First-principles data

Sn₂Pb₃S₂Se₃ (11-20) surface (R3m), 6.3 Å thick layer by GGA-PBEsol (remark: doubtful: the cells may differ in a second way, such as a distortion that only some of them made, so their differences needn't come from the stated change) -> ionisation energy 4.32 eV
HRhS₂ (Pmn2₁), 2D sheet, 3 ML by TM -> ionisation energy 5.35 eV
HgScRbBr₆ (11-20) surface (P312), 14.1 Å thick layer by HSE -> ionisation energy 7.69 eV
MoWS₃Se (C2/m), 2D sheet, 3 ML by SCAN+rVV10 (remark: doubtful) -> ionisation energy 5.15 eV
InGa4As5 (I-4m2), (100) surface, 8.1 Å film by HISS+SOC -> ionisation energy 5.53 eV
PtCaP (1 1 0) surface (Pmc2₁), 7.7 Å thick layer by HISS -> ionisation energy 3.60 eV
ZnInScSe₃ (1 1 0) surface (Cmcm), 7.5 Å thick layer by GGA-PBEsol -> ionisation energy 5.25 eV
HgZnSe2, (100) film, about 11 Å thick ({10-10} on the underlying hexagonal axes) by HSE -> ionisation energy 6.04 eV
Bi5SbS3Te6, Se substituting for Te (site 2 of 6) in a sheet, 1 in 12 by HSE (remark: doubtful) -> ionisation energy 5.50 eV
Zr₂S₃Se (C2/m), 2D sheet, 2 ML by HSE03 -> ionisation energy 6.56 eV [expt.: ZrS1.5Se0.5 (alloy, P-3m1): ionisation energy = 6.74 eV ((001) face, photoemission threshold)]
KFrI₂ (10-10) surface (R-3m), 9.0 Å thick layer by TM -> ionisation energy 5.06 eV
GeBi2Se4 (R-3m), sheet, 2 layers by r²SCAN -> ionisation energy 5.62 eV
Al₂B₂P₃Sb (11-20) surface (R3m), 7.3 Å thick layer by DFT-LDA -> ionisation energy 5.11 eV
Be₂LiNaAs₂ (11-20) surface (P-3m1), 3.8 Å thick layer by TASK -> ionisation energy 4.01 eV
HgSnS₂ (10-10) surface (P-3m1), 12.6 Å thick layer by AM05 -> ionisation energy 4.94 eV
ReWTaS₆ (Cm), 2D sheet, 3 ML by r²SCAN+D3(BJ) (remark: doubtful) -> ionisation energy 5.30 eV
CuBaSF (1 0 0) surface (P4/nmm), 12.1 Å thick layer by r²SCAN+D4+SOC -> ionisation energy 3.53 eV
AuSrP (11-20) surface (P6₃/mmc), 6.5 Å thick layer by HSE -> ionisation energy 4.15 eV
AlGa₃N₂As₂ (0 1 0) surface (Cm), 3.5 Å thick layer by HISS+SOC (remark: doubtful: this k-mesh is coarse for a metal) -> ionisation energy 6.21 eV
MgCaSrAsSb (1 0 0) surface (Cmc2₁), 9.0 Å thick layer by TPSS -> ionisation energy 3.67 eV
CoLaN₃ (0 1 0) surface (C2/m), 8.0 Å thick layer by r²SCAN+rVV10 -> ionisation energy 2.72 eV
YScAl2N4 (R3m), (11-20) surface, 6.2 Å film by HSE -> ionisation energy 4.36 eV
VZnAgO₄, (100)-oriented slab, ca. 8 Å thick, outermost oxygen exchanged for selenium by r²SCAN -> ionisation energy 5.81 eV
Pb₅S₄Te (1 0 0) surface (Immm), 8.5 Å thick layer by vdW-DF3-opt1 -> ionisation energy 4.37 eV